Computed values

CaPdSn [Pnma] by DFT-r2SCAN -> magnetization M 0.00 μB per atom
Sc2GeTe4 [C2/m] by r2SCAN+rVV10 -> magnetization M 0.00 μB per atom
ScCrGe2 [Pbam] by DFT-r2SCAN -> magnetization M 0.00 μB per atom
FeGeO3 clinopyroxene [C2/c] by r2SCAN+U -> magnetization M 0.00 μB per atom
Hg3TeSe2 [Cc, no. 9] by r2SCAN+rVV10 -> magnetization M 0.00 μB per atom
BaGd2O4 [Pnma, no. 62] by DFT-HSE06 -> magnetization M 0.00 μB per atom
Y3Co3Ga8 [Immm, no. 71] by DFT-r2SCAN -> magnetization M 0.00 μB per atom
inverse spinel MgGa2O4 [Imma] by r2SCAN+U -> magnetization M 0.00 μB per atom
ZnCoFe4O8 [R3m] by r2SCAN+U -> magnetization M 0.93 μB per atom; vs experiment: Co0.5Zn0.5Fe2O4 (alloy, Fd-3m): saturation moment per atom = 0.8286 μB (nanostructure, 4 K, VSM to 10 T)
Zr3Al2N [P4132] by DFT-r2SCAN (remark: the magnetic order is undecided) -> magnetization M 0.09 μB per atom
Mo2TeSe3 [P3m1] by r2SCAN+rVV10 -> magnetization M 0.00 μB per atom
CuMnGaSe3 [Cm, no. 8] by r2SCAN+rVV10 -> magnetization M 0.00 μB per atom